DFT results

We ran LDA on intermetallic TiMo$_{3}$ (#225) and found that its electronic density of states near the Fermi level (within about 0.2 eV) is 0.810 states/eV per atom and its Fermi velocity averaged over the Fermi surface is 5.659 10⁵ m/s.
We ran LDA on hexagonal cadmium telluride and found that its volume per atom is 33 Å³ per atom. In experiments on CdTe (F-43m), the volume is 34.01 Å³/atom (diffraction).
We ran WC on vacancy-ordered double perovskite rubidium hexachlorostannate (#225) and found that its volume per atom is 28 Å³ per atom. Experimentally, it has a volume of 28.94 Å³/atom (diffraction).
When Mo2Sn3Se10 (C2/m) is calculated with TM (remark: doubtful: the cells may differ in a second way, such as a distortion that only some of them made, so their differences needn't come from the stated change), the electronic density of states near the Fermi level (within about 0.4 eV) is 0.452 states/eV per atom.
When MgCN2 (R-3m) (-3% uniaxial strain along [0001], other dimensions held) is calculated with GW (G₀W₀@PBE), the theoretical direct gap E$_{g}$,dir is 6.471 eV.
When Lu$_{2}$CN$_{2}$O$_{2}$ (#164) is calculated with HSE06+BSE (remark: doubtful), the E$_{b}$ (lowest direct exciton) is 0.709 eV and the BSE refractive index at 589 nm is 2.053.
When V2FeCu5 (P-4m2) is calculated with PBEsol, the spectral reflectance at 589 nm is 59.54 %, the real part of the complex refractive index at 589 nm is 3.626, the 589 nm extinction coefficient is 3.801, the real part of the complex refractive index at 193 nm is 1.513 and the 193 nm extinction coefficient is 1.348.
When intermetallic Nb$_{2}$Ru$_{3}$ (#139) is calculated with PBEsol, the electronic density of states near the Fermi level (within about 0.2 eV) is 0.780 states/eV per atom.
We ran r²SCAN on monoclinic aluminum niobate (ε_[010] = -0.75%, uniaxial) (remark: doubtful) and found that its average electron effective mass is 1.37 m_0.
When intermetallic Fe$_{12}$Co$_{3}$Ni (#221) is calculated with r²SCAN, the net magnetic moment μ is 2.4 μB/atom.
We ran HSE06+D3 on silane (#15) and found that its theoretical direct gap E$_{g}$,dir is 7.979 eV and its median ħω of optical transitions is 10.05 eV.
We ran LAK on intermetallic MgTaCo$_{2}$ (#225) and found that its net magnetic moment μ is 0.2 μB/atom.
We ran r²SCAN on intermetallic HfNi$_{5}$ (#65) and found that its electronic density of states near the Fermi level (within about 0.2 eV) is 1.002 states/eV per atom.
We ran HSE06 on Pt2NiCu9 (Cmmm) (+4.5% biaxial strain in the (001) plane) and found that its electronic density of states near the Fermi level (within about 0.4 eV) is 0.280 states/eV per atom.
When TiNbN (titanium niobium nitride) (#129) is calculated with HSE06, the heat of formation is -1.2 eV/atom.
When Ti$_{3}$S$_{4}$SeTe (#156) (at a pressure of 4 GPa) is calculated with HSE06+D3(BJ), the electronic density of states near the Fermi level (within about 0.2 eV) is 0.210 states/eV per atom.
When hexagonal strontium nickelate (#194) is calculated with PBEsol+U, the theoretical bandgap is 1.5 eV.
When In$_{4}$N$_{2}$AsSb (#25) is calculated with LDA, the heat of formation is 0.1 eV/atom.
When Ge$_{2}$Si$_{11}$C (#44) is calculated with HSE06, the theoretical bandgap is 0.4 eV.
We ran HSE06 on SrHg$_{4}$Ge$_{3}$ (strontium mercury germanide) (#123) and found that its elastic tensor component C$_{33}$ is 69.29 GPa, its elastic tensor component C$_{44}$ is 21.68 GPa and its Hill-averaged Poisson ratio is 0.362.
When La$_{4}$NiO$_{8}$ (lanthanum nickel oxide) (#65) is calculated with r2SCAN+rVV10 (remark: doubtful), the orientationally averaged effective hole mass (harmonic average) is 3.001 m_0.
We ran PBE0-1/3 on Mg$_{2}$AgH$_{5}$ (magnesium silver hydride) (#63) and found that its theoretical bandgap is 3.3 eV.
We ran r²SCAN on intermetallic Pt$_{5}$Li$_{4}$ (#139) and found that its volume per atom is 14 Å³ per atom.
When BaAg$_{2}$O$_{2}$ (barium silver oxide) (#141) is calculated with PBEsol, the volume per atom is 18 Å³ per atom.